- Ir2NiO6 (P42/mnm), (001) surface, 4.6 Å film: LDA density of states N(E) averaged over approximately E_F ± 0.2 eV 1.308 states/eV per atom, spin polarisation in the vicinity of the Fermi level 4.27 %, largest atomic spin magnetic moment 0.065 μ_B
- NaGeP (11-20) surface (P6_3mc), 7.2 Å film: HSE06 theoretical lowest direct band-gap energy E_dir 1.176 eV
- RuIr2Si2 (P-3m1), palladium substitutional on iridium (Pd_Ir), 1 in 12: BEEF-vdW (remark: doubtful: it includes the strain energy of another functional's geometry) substitution energy E_sub 0.0 eV
- Al4PAs2Sb (Amm2), nitrogen substitutional on arsenic (N_As), 1 in 12: r2SCAN substitution energy E_sub 0.2 eV
- SnGe (R3m), neutral Sn vacancy (site 4 of 7), 42-atom cell: PBEsol+D3(BJ) density of states N(E) averaged over approximately E_F ± 0.4 eV 0.228 states/eV per atom
- HfWSi (Pnma), germanium substitutional on silicon (Ge_Si), 1 in 8: PET-OMAD-S (machine-learned potential) substitution energy E_sub 0.5 eV
- chalcopyrite MgSiAs2 (I-42d): r2SCAN+rVV10 theoretical largest energy gap near the Fermi level 1.478 eV, theoretical HOMO-LUMO energy gap ΔE_HL 1.478 eV [observed: band gap 1.83 eV]
- WMoSTeSe2 (Cm): DSH theoretical band gap E_g 1.4 eV
- Ba2NiP (R3m), lanthanum substitutional on barium (La_Ba) (site 2 of 2), 1 in 14: PBEsol substitution energy E_sub -0.3 eV
- Sr3GeO (Pnma), (100) surface, 3.5 Å film: r2SCAN+D3(BJ)-ATM specific surface energy 0.8 J m⁻²
- chalcopyrite AgAlS2 (I-42d), tin substitutional on sulfur (Sn_S), 12.5% Sn: HISS theoretical largest energy gap near the Fermi level 1.572 eV, theoretical HOMO-LUMO energy gap ΔE_HL 1.572 eV [observed: undoped AgAlS2 (chalcopyrite, I-42d): band gap 3.13 eV]
- MgLa2FeSe5S (P1): MACE-MPA-0 (machine-learned potential) polycrystalline transverse sound velocity 1.515 km s⁻¹, Θ_D (elastic) 175.9 K
- AlSb (F-43m), Cr substituting for Al, 1 in 16: LDA (remark: doubtful) substitution energy E_sub 2.6 eV
- Co3PdNi4 (R3m): SOGGA density of states N(E) averaged over approximately E_F ± 0.4 eV 1.258 states/eV per atom, spin polarisation in the vicinity of the Fermi level -63.90 %, largest atomic spin magnetic moment 1.773 μ_B
- SnSi2N4 (P2_1/m): MACE-MPA-0 (machine-learned potential) volume 13 Å3/atom
- CaPtSi (010) surface (Pnma), 8.7 Å film: HSE06 theoretical band gap E_g 0.0 eV